Computed values

## Na3Cu3NAs in Pmmm, #47
PET-OMAD-S (machine-learned potential) results
formation energy: 0.33 eV per atom

## SiC in P63mc, #186, (0001) plane strained biaxially by -0.8%
DFT (PBE) results
volume: 10.3 Å³ per atom
measured: unstrained SiC (R3m): volume = 10.34 Å³/atom (diffraction)

## Hf2Ti2C3N in R-3m, #166, (0001) plane strained biaxially by +1%
DFT (PBEsol) results
density of states within about 0.2 eV of the Fermi level: 0.149 states/eV per atom
energy relative to the unstrained cell: 3.826 meV/atom
mean in-plane stress, positive in tension: 5.660 GPa

## Ta5NbN6 in Pmm2
PET-OMAD-S (machine-learned potential) results
remark: without LO-TO splitting
highest zone-center phonon: 597 cm⁻¹

## ordered Hf0.5Zr0.5O2 in Cmmm, #65
GW (G₀W₀@LDA) results
theoretical band gap: 5.44 eV

## Ga3ScO6 in R3
MACE-MPA-0 (machine-learned potential) results
remark: without LO-TO splitting
highest zone-center phonon: 637 cm⁻¹

## TaIrO4 in P21/c, #14, at 15 GPa
DFT (r2SCAN) results
lattice constant a: 4.922 Å
lattice constant b: 4.882 Å
lattice constant c: 4.898 Å
density: 12.34 g/cm³
mean distance to the nearest neighbour: 1.986 Å
shortest distance from Ta to its first shell of neighbours: 1.970 Å

## Si-III, at 4.5 GPa
DFT (PBEsol) results
volume: 17.3 Å³ per atom
measured: Si (Ia-3) at ambient pressure: volume = 18.26 Å³/atom (diffraction)

## Sr2HfSnO6 in I4/m
AM05 results
volume: 13.4 Å³ per atom

## MgZnSe2 in P3m1, -0.5% uniaxial strain along [1-100]
MACE-MPA-0 (machine-learned potential) results
lowest optical phonon at the zone centre (negative if imaginary): 51.42 cm⁻¹

## ScYGa2O6 in R32, #155, at 4.5 GPa
DFT (PBEsol) results
volume: 10.4 Å³ per atom

## Ti3AlGe2 in P63/mmc, #194
DFT (PBE) results
density of states within about 0.4 eV of the Fermi level: 0.589 states/eV per atom